First-principles data

Crystal & Symmetry & Case & Theory & Remark & Result & measured \\
\hline
ordered Cd0.75Hg0.25Se0.5Te0.5 & P3m1, no. 156 & - & DFT-PBEsol & - & lowest optical phonon at the zone centre (negative if imaginary) 19.88 cm⁻¹ & - \\
Ba6ZrSe5S3 & Fmm2, no. 42 & - & optB88-vdW & - & mean electron mass 0.61 m_e & - \\
MgCdSnSeS2 & Cm, no. 8 & - & AM05 & doubtful: it includes the strain energy of another functional's geometry & energy of mixing from MgCdSnS3 and MgCdSnSe3 in the P3m1 structure 5.883 meV/atom & - \\
NiAs-type MgTe & P63/mmc & - & AM05 & - & lowest optical phonon at the zone centre (negative if imaginary) 93.58 cm⁻¹; mean electronic relative permittivity 9.030; long-wavelength refractive index (mean over directions) 3.005; birefringence (extraordinary less ordinary index) 0.026 & - \\
Al2TaC3 & P-3m1, no. 164 & (10-10) in-plane biaxial strain of +2% & hybrid DFT (HSE06) & - & lowest optical phonon at the zone centre (negative if imaginary) -60.59 cm⁻¹ & - \\
ScSbSe & I4/mmm, no. 139 & keeping the ScAsSe lattice & DFT-PBEsol & without LO-TO splitting & top optical phonon 255 cm-1 & - \\
ordered MgS0.5Se0.25Te0.25 & P4mm, no. 99 & - & PET-MAD-S 1.6 (machine-learned potential) & - & volume 20.9 Å³/atom & - \\
RaMg2S3 & Immm & - & hybrid DFT (HSE06) & - & volume 23.8 Å³/atom & - \\
Ti6CSb2 & P-62m, no. 189 & - & DFT (r2SCAN) & - & density 6.200 g/cm³; mean distance to the nearest neighbour 2.510 Å; lattice constant a 6.984 Å; lattice constant c 3.441 Å; mean distance from the C site to its 9 nearest neighbours 2.404 Å & - \\
Ga4NAs2Sb & I-42m, no. 121 & - & hybrid DFT (HSE06) & - & volume 20.5 Å³/atom & - \\
ZrPtGe & F-43m & - & PET-OMat-S (machine-learned potential) & - & lowest optical phonon at the zone centre (negative if imaginary) 167.3 cm⁻¹ & - \\
Ga4SiO8 & C2/m, no. 12 & - & DFT (r2SCAN) & - & lattice constant a 12.29 Å; lattice constant b 2.942 Å; lattice constant c 9.311 Å; density 5.316 g/cm³; mean distance to the nearest neighbour 1.819 Å; β of the conventional cell 126.2 ° & - \\
BaCuF4 & P4/mbm, no. 127 & - & DFT (r2SCAN) & doubtful & hole mass (harmonic mean over directions) 3.461 m_e & - \\
KCa2TaO5 & Immm, no. 71 & - & CAM-B3LYP & - & calculated smallest direct gap 8.125 eV; shear modulus (Hill average) 62.99 GPa; Young's modulus (Hill average) 161.2 GPa; Poisson's ratio (Hill average) 0.280; longitudinal speed of sound in a polycrystal 6.505 km/s; transverse speed of sound in a polycrystal 3.597 km/s & - \\
LaZn4Ag2 & I4/mmm, no. 139 & - & PET-OMAD-S (machine-learned potential) & - & volume 17.5 Å³/atom & - \\
chalcopyrite AGS & - & (110) in-plane biaxial strain of +3% & hybrid DFT (HSE06) & - & calculated smallest direct gap 2.122 eV; energy relative to the unstrained cell 12.67 meV/atom; mean in-plane stress, positive in tension 3.050 GPa & unstrained AgGaS2 (I-42d): band gap 2.73 eV \\
SrAl2GaGe & Imm2, no. 44 & - & DFT-PBEsol & - & bulk modulus 57 GPa & - \\
Ti2AgB2 & Cmmm & - & hybrid DFT (HSE06) & without LO-TO splitting & top optical phonon 894 cm-1 & - \\
In4AlAs3Sb2 & R3m & +1.5% biaxial strain in the (0001) plane, other dimensions held & optB88-vdW & - & density of states within about 0.2 eV of the Fermi level 0.043 states/eV per atom & - \\
AlN (aluminium nitride) & P42/mnm, no. 136 & uniaxially strained by -3% along [110] & DFT-PBEsol & - & volume 10.7 Å³/atom & unstrained AlN (P63mc): volume 10.43 Å³/atom (diffraction) \\
2H-elemental silicon & - & (11-20) in-plane biaxial strain of -1% & spline MEAM (force field) & without LO-TO splitting & top optical phonon 517 cm-1 & unstrained Si (4-layer polytype, P63/mmc): highest zone-centre phonon 516 cm⁻¹ (powder, Raman at room temperature) \\
ordered Ru5Si0.5Ge0.5 & C2/m, no. 12 & - & DFT (r2SCAN) & doubtful: the cell and its end members may not have kept one structure & energy of mixing from Ru5Si and Ru5Ge in the Cmmm structure 1.741 meV/atom & - \\
ordered Mg0.5Hg0.5C2N2S2 & I-4, no. 82 & keeping the CdHgC4N4S4 lattice & DFT (r2SCAN) & - & static permittivity 5.6 & - \\
Mg4Hg3O7 & I4/mmm & - & PET-OMAD-S (machine-learned potential) & - & volume 11.9 Å³/atom & - \\
ScZn2GaAl & Imm2, no. 44 & - & DFT-PBEsol & - & volume 16.6 Å³/atom & - \\
Au2CuSbS4 & I-42m, no. 121 & - & hybrid DFT (HSE06) & without LO-TO splitting & top optical phonon 330 cm-1 & - \\
ordered Ba2Si0.5Ge0.5O4 & Pmn21, no. 31 & - & DFT (r2SCAN) & - & volume 16.5 Å³/atom & - \\
PbAlBHfSe6 & R3 & - & DFT-PBEsol & - & shear modulus (Hill average) 14.25 GPa; Young's modulus (Hill average) 37.75 GPa; highest zone-centre vibration of the computed cell 668.2 cm⁻¹; Poisson's ratio (Hill average) 0.325; longitudinal speed of sound in a polycrystal 3.040 km/s; transverse speed of sound in a polycrystal 1.549 km/s & - \\
Cs2NaP & P63/mmc, no. 194 & - & vdW-DF3-opt2 & - & energy of formation -0.31 eV/atom & - \\
Hg4STe3 & P3m1 & - & DFT (r2SCAN) & - & energy of formation -0.17 eV/atom & - \\
Si4C3Ge & Pmm2 & at 3 GPa & hybrid DFT (HSE06) & without LO-TO splitting & top optical phonon 817 cm-1 & - \\
SrCdOSe & P63mc, no. 186 & - & MACE-MPA-0 (machine-learned potential) & - & volume 23.7 Å³/atom & - \\